## LaFeCoB2 (I-4m2, #119)
BEEF-vdW results
volume: 13.5 Å³/atom

## ilmenite CdSnO3 (R-3)
CAM-B3LYP results
volume: 13.1 Å³/atom

## BaVS3 (Cmc21)
CHGNet 0.3.0 (machine-learned potential) results
volume: 22.3 Å³/atom
experiment: volume 21.73 Å³/atom (diffraction)

## Mg2ZnN2 (I4/mmm, #139)
r2SCAN+D3(BJ)-ATM results
volume: 11.7 Å³/atom